Simulation summary

tin monoxide (SnO) (space group No. 64)
functional: optB86b-vdW
heat of formation: -1.29 eV per atom
observed: SnO (P4/nmm): formation enthalpy = -285.8 kJ/mol (298 K, Barin thermochemical tables)